First-principles data

r2SCAN gives ordered Hf0.5Zr0.5Au2 (P4/mmm) (spin-paired calculation) a crystallographic density Dx of 15.78 g/cm^3, a cohesive energy per atom of 4.90 eV per atom and a N(EF) of 0.475 per eV per atom.
r2SCAN gives Bi6MoO12 (R-3) a formation energy of -1.5 eV per atom.
r²SCAN+U+rVV10 predicts that V2O5 (divanadium pentoxide) (C2/m) has a mean atomic volume of 12 A^3/atom. In experiments on V2O5 (Pmmn), the volume is 12.65 Å³/atom (diffraction).
r²SCAN+rVV10 gives BaCdTe2 (P3m1) a crystallographic density Dx of 5.31 g/cm^3, a decomposition energy (negative if stable) of 161 meV atom⁻¹ and a cohesive energy per atom of 3.30 eV per atom.
perturbation theory (r²SCAN) gives KBaBi (Pnma) (temperature: 600, bands: hse06, carriers: electrons, doping: 19) an electronic contribution to the dielectric constant as entered in AMSET of 8.4.
r²SCAN+rVV10 predicts that Ga8Bi3Sb5 (P1) has a formation energy of -0.1 eV per atom.
an optimally tuned hybrid with spin-orbit coupling predicts that WSe2 (tungsten(IV) selenide) (P63mc) has a calculated E_gap of 1.3 eV. In experiments on WSe2 (2H, P63/mmc), the band gap is 1.3 eV (time-resolved ARPES).
Boltzmann equation in r²SCAN gives CrWO4 (P-421m) (remark: without scattering by spins) an anisotropy factor κ_lat(max)/κ_lat(min) at T = 300 K from the BTE with the r2SCAN meta-GGA of 1.38, a lattice thermal conductivity along the least conductive direction at 300 K (BTE, r2SCAN) of 13.61 W m⁻¹ K⁻¹ and an average κL (r2SCAN, 300 K) of 17.1 W m⁻¹ K⁻¹.
r2SCAN gives CaMo6S8 (R-3) a r2SCAN logarithmically averaged phonon energy ħω_log of 14.4 meV, a λL (clean limit, r2SCAN) of 212 nm, a clean-limit coherence length (r2SCAN) of 2 nm, a relative width of the superconducting gap distribution on the Fermi surface (r2SCAN functional) of 29 % and a λep⟨(ħω)²⟩ with the r²SCAN functional of 653 meV².
r2SCAN predicts that a (10-10) slab of Au3Hg (P63/mmc) has a surface energy per unit area of 0.6 J/m^2.
AMSET without the carriers' screening of phonons (r²SCAN's bands fitted to HSE06's, with spin-orbit coupling) gives GeSbSe (Pnna) (temperature: 600, bands: hse06, carriers: electrons, doping: 19) an electron POP scattering rate at 600 K (undoped crystal) of 82.8 per ps and a thermoelectric power from AMSET for 10¹⁹ electrons/cm³ at 600 K of -366 μV K⁻¹.
rev-vdW-DF2 gives TlBa2BiAsF5 (P3m1) a mean atomic volume of 24 A^3/atom.
r2SCAN predicts that MgZr2N3 (C2/c) has an optical transmission window width above the lowest-energy plasmon of 0.66 eV, a spectral width of the hyperbolic region of 0.29 eV, a chroma √(a*² + b*²) of 33, a CIELAB lightness of 43, a red–green coordinate a* of 28 and a color coordinate b* of -18.
r2SCAN predicts that SrTi2O5 (C2) has an ion-clamped dielectric constant of 5.44, a frequency of the lowest-lying optic mode at the zone centre of 85 cm-1, a max. Gamma-point phonon frequency (incl. LO/TO splitting) of 831 cm-1, an ω_min of the polar optical modes of 85 cm-1 and a static birefringence of 3.02.
r2SCAN predicts that TlPO3 (P212121) has a formation energy of -2.0 eV per atom.
r2SCAN gives a (20-1) slab of La6Ni6P16S (Cm) (spin-paired calculation) a surface energy per unit area of 1.0 J/m^2.